Computed values

Within Stillinger-Weber (force field), ordered HgS<sub>0.4</sub>Te<sub>0.6</sub> in I-4m2 is found to have a polycrystalline shear modulus in the Voigt-Reuss-Hill approximation of 16.31 GPa, a Hill Young's modulus E<sub>H</sub> of 44.12 GPa, an elastic constant C<sub>11</sub> of 70.20 GPa, an elastic constant C<sub>12</sub> of 34.86 GPa, an elastic constant C<sub>13</sub> of 42.62 GPa and an elastic constant C<sub>33</sub> of 67.34 GPa.
Within HSE06, CuInSTe in R3m is found to have a formation energy per atom of -0.4 eV per atom.
Within r²SCAN, chromium(II) oxide in P4<sub>2</sub>/mmc (under biaxial strain of -0.8% in the (001) plane) is found to have a net magnetic moment μ of 0.0 μB per atom.
Within PBEsol, ordered W<sub>0.5</sub>Mo<sub>0.5</sub>O<sub>3</sub> in P3m1 (ordered, space group P3m1, 67% unlike pairs) is found to have a cell volume per atom of 14 A^3/atom.
Sc<sub>3</sub>CP in Cmcm was studied in r²SCAN, where its bulk modulus B<sub>0</sub> equals 113 GPa.
Within HSE06, hexagonal SrNiO3 in P63/mmc (+1.5% uniaxial strain along [1-100]) (remark: doubtful) is found to have an electron effective mass m* of 1.30 mₑ.
Hf<sub>2</sub>Cu<sub>2</sub>PbSiAs<sub>2</sub> in P-4m2 was studied in r²SCAN, where its crystallographic density D<sub>x</sub> equals 10.41 g/cm^3, its average nearest-neighbour interatomic distance equals 2.637 Å, its cell parameter a equals 3.794 Å, its lattice parameter c equals 9.632 Å and its mean distance between the lead site and the 8 closest atoms equals 2.823 Å.
Mg<sub>2</sub>HgZnS<sub>4</sub> in Cm (constrained to the Cd<sub>2</sub>HgZnS<sub>4</sub> lattice) was studied in PBEsol, where its calculated bandgap energy equals 1.2 eV.
Ca<sub>2</sub>WTiO<sub>6</sub> in C2/m was studied in r²SCAN, where its crystallographic density D<sub>x</sub> equals 5.841 g/cm^3, its average nearest-neighbour interatomic distance equals 2.046 Å, its cell parameter a equals 9.446 Å, its cell length b equals 5.491 Å, its lattice parameter c equals 5.497 Å and its lattice angle β of the conventional cell equals 125.6 deg.
Within PBEsol, Ag2Cd2InGa in Pm (+1.2% biaxial strain in the (001) plane) is found to have an electronic density of states near the Fermi level (within about 0.2 eV) of 0.312 states/eV per atom, a strain energy per atom of 1.489 meV/atom and an average in-plane stress (σ<sub>xx</sub> + σ<sub>yy</sub>)/2 (tensile > 0) of 1.040 GPa.
MgCdZn<sub>2</sub>S<sub>4</sub> in R3m (under biaxial strain of +1.5% in the (0001) plane) was studied in r²SCAN, where its hole effective mass (harmonic mean over directions) equals 0.573 mₑ, its strain energy per atom equals 3.384 meV/atom and its average in-plane stress (σ<sub>xx</sub> + σ<sub>yy</sub>)/2 (tensile > 0) equals 1.743 GPa.
In the lab, HfPo (P63/mmc) shows a volume of 23.95 Å³/atom (diffraction). HfPo in Fm-3m was studied in r2SCAN+SOC, where its cell volume per atom equals 27 A^3/atom.
Within r²SCAN, AgPbTeF in P4/nmm is found to have a frequency of the lowest Γ-point optical mode (negative values denote imaginary frequencies) of 30.07 cm-1.
Pb<sub>5</sub>SSe<sub>2</sub>Te<sub>2</sub> in R-3m (ordered, space group R-3m, 43% unlike pairs) was studied in GFN1-xTB (tight binding), where its cell volume per atom equals 27 A^3/atom.
Within r2SCAN+D3(BJ), AlSeCl in Pmmn is found to have a cell volume per atom of 21 A^3/atom.
Within SevenNet-l3i5+D3(BJ) (machine-learned potential), Al2PbZrO6 in R3 is found to have a cell volume per atom of 11 A^3/atom.
LaH<sub>2</sub>Br in R-3m was studied in PBEsol+D3(BJ), where its elastic constant C<sub>13</sub> equals 15.20 GPa, its elastic constant C<sub>33</sub> equals 59.73 GPa, its elastic constant C<sub>44</sub> equals 17.01 GPa and its ν<sub>VRH</sub> equals 0.239.
Within r²SCAN, CaY<sub>2</sub>GaO in P4/mmm is found to have a formation energy per atom of -1.6 eV per atom.
Mg<sub>2</sub>Pt<sub>9</sub>Ni in P4/mmm was studied in PBEsol, where its formation energy per atom equals -0.4 eV per atom.
Within M08-SO, InPS in C2/m is found to have a calculated bandgap energy of 3.7 eV.
Within r²SCAN, 2H-YCuO2 in P63/mmc (remark: doubtful) is found to have a hole effective mass (harmonic mean over directions) of 4.426 mₑ.
Within PBEsol, TiWRu3Co3 in P-4m2 (+2% biaxial strain in the (100) plane, other dimensions held) is found to have an electronic density of states near the Fermi level (within about 0.2 eV) of 1.150 states/eV per atom, a strain energy per atom of 17.98 meV/atom and an average in-plane stress (σ<sub>xx</sub> + σ<sub>yy</sub>)/2 (tensile > 0) of 11.23 GPa.
AgSnGe<sub>2</sub>Te<sub>4</sub> in P2/m was studied in r²SCAN, where its formation energy per atom equals -0.1 eV per atom.
When HgF (I4/mmm) is measured, the volume is 18.25 Å³/atom (diffraction). Within rev-vdW-DF2, mercurous fluoride in Fm-3m is found to have a cell volume per atom of 18 A^3/atom.
Within PBEsol, Sc<sub>5</sub>Ge<sub>3</sub> in P6<sub>3</sub>/mcm (under biaxial strain of +1.5% in the (0001) plane) (remark: doubtful: the average over energy may be far from the value at the Fermi level itself, and can even change the other way) is found to have an electronic density of states near the Fermi level (within about 0.4 eV) of 0.713 states/eV per atom.
Ti<sub>2</sub>CuAl<sub>2</sub> in R3m was studied in SevenNet-0 (machine-learned potential), where its elastic constant C<sub>44</sub> equals 19.76 GPa, its ν<sub>VRH</sub> equals 0.417, its isotropic aggregate V<sub>P</sub> equals 5.410 km/s, its polycrystalline shear wave velocity equals 2.039 km/s and its elastic-constant Debye temperature T<sub>D</sub> equals 274.1 K.
C<sub>11</sub>H<sub>17</sub>NO<sub>3</sub> in P1 was studied in r2SCAN+D3(BJ) (remark: doubtful), where its electron effective mass m* equals 4.46 mₑ.
SrYMg4Pt2 in Amm2 (-2% uniaxial strain along [100]) was studied in PBEsol, where its cell volume per atom equals 22 A^3/atom.
Within MACE-MPA-0 (machine-learned potential), YAgCuCd in F-43m (remark: without LO-TO splitting) is found to have an ω<sub>max</sub>(Γ) of 147 cm-1.
CsRb<sub>3</sub>Gd<sub>4</sub>O<sub>8</sub> in R-3m was studied in HSE06 (remark: without LO-TO splitting), where its ω<sub>max</sub>(Γ) equals 499 cm-1.
La2CuAu3Pb4 in P-4m2 was studied in PBEsol, where its cell volume per atom equals 25 A^3/atom.
Experimentally, WSSe (P3m1) has an optical gap of 1.84 eV (film, 1 layer, photoluminescence band centre). WSSe in P-6m2 (ordered, space group P-6m2, 7% unlike pairs) was studied in HSE06@PBE, where its calculated bandgap energy equals 0.7 eV.